CdI2-type GeI2, Mg on the Ge site (Mg_Ge), 1 of 9 replaced | rev-vdW-DF2 | calculated widest band gap in the vicinity of the Fermi level 1.978 eV | calculated gap between the highest occupied and lowest unoccupied levels 1.978 eV; vs experimental value: undoped GeI2 (P-3m1): band gap = 2.59 eV (optical measurement)
In3Ga2As5 (space group Cm) | HSE03 | calculated widest band gap in the vicinity of the Fermi level 0.263 eV | calculated gap between the highest occupied and lowest unoccupied levels 0.263 eV
Sn2SeS3 (space group R-3m), Te on the S site (Te_S), 1 of 12 replaced | HSE06@PBE | calculated widest band gap in the vicinity of the Fermi level 0.911 eV | calculated gap between the highest occupied and lowest unoccupied levels 0.911 eV
ZrHfGe2O8 (space group I-4), neutral Zr antisite on the Ge site (Zr_Ge) (site 2 of 2), simulation box of 24 atoms | DFT-PBE | calculated widest band gap in the vicinity of the Fermi level 4.046 eV | calculated gap between the highest occupied and lowest unoccupied levels 4.046 eV
MgCaF4 (space group I41md), Al on the Ca site (Al_Ca), 1 of 4 replaced | DFT-PBE | calculated widest band gap in the vicinity of the Fermi level 5.856 eV | calculated gap between the highest occupied and lowest unoccupied levels 0.000 eV
FeSi-type RuSi (space group P213), neutral Ru vacancy (V_Ru), simulation box of 32 atoms | DFT-HSE06 | calculated widest band gap in the vicinity of the Fermi level 0.678 eV | calculated gap between the highest occupied and lowest unoccupied levels 0.000 eV; vs experimental value: undoped RuSi (P213): band gap = 0.26 eV (electrical transport)
Al3As2P (space group P3m1), Ge on the Al site (Ge_Al) (next to 3 As and 1 P), 1 of 12 replaced | DFT-r2SCAN | calculated widest band gap in the vicinity of the Fermi level 1.073 eV | calculated gap between the highest occupied and lowest unoccupied levels 0.000 eV
AlGaN2 (space group P3m1) | HSE06@PBE | calculated widest band gap in the vicinity of the Fermi level 3.687 eV | calculated gap between the highest occupied and lowest unoccupied levels 3.687 eV